Simulation summary

crystal & symmetry & case & method & result & experiment \\
\hline
α-bismuth trioxide & P2_1/c & +4.5% biaxial strain parallel to (001) & PBEsol & calculated E_g^dir 2.391 eV & unstrained Bi2O3 (β, tetragonal, P-421c): band gap 2.58 eV \\
Cd6S5Te & R3 & uniaxially strained by +0.5% along [1-100] & r2SCANh & calculated E_g^dir 1.924 eV & - \\
CuAu-ordered copper indium disulfide & P-4m2 & - & HSE06 & calculated E_g^dir 1.252 eV; median optical transition energy 6.456 eV & CuInS2 (chalcopyrite, I-42d): band gap 1.53 eV (single crystal, 300 K, spectroscopic ellipsometry) \\
MgPb3Sn2Se6 & P3m1 & uniaxially strained by +2% along [11-20] & r2SCAN & calculated E_g^dir 0.293 eV & - \\
LuInS3 & Cmc21 & - & LDA (VWN) & calculated E_g^dir 1.639 eV & - \\
Hf3TiO8 & Cmmm & - & DD-r2SCANH & calculated E_g^dir 3.613 eV & - \\
SrPbSnO4 & Cmcm & - & GW (G0W0@r2SCAN) & calculated E_g^dir 4.159 eV & - \\
PbMg7S6Se2 & P3m1 & - & r2SCANh & calculated E_g^dir 2.557 eV & - \\
Li14P2N6O3 & P-3 & (0001) plane strained biaxially by +2.4%, remaining dimensions unchanged & WC & calculated E_g^dir 3.929 eV & - \\
Pb5ZnSe6 & C2/m & uniaxially strained by +3% along [001] & HSE06 & calculated E_g^dir 1.181 eV & - \\
tricesium hexafluoroscandate (Cs3ScF6) & Fm-3m & - & r2SCAN & calculated E_g^dir 7.282 eV & - \\
C2H6O6 & P2_1/c & - & r2SCAN+D3(BJ)-ATM & calculated E_g^dir 4.152 eV & - \\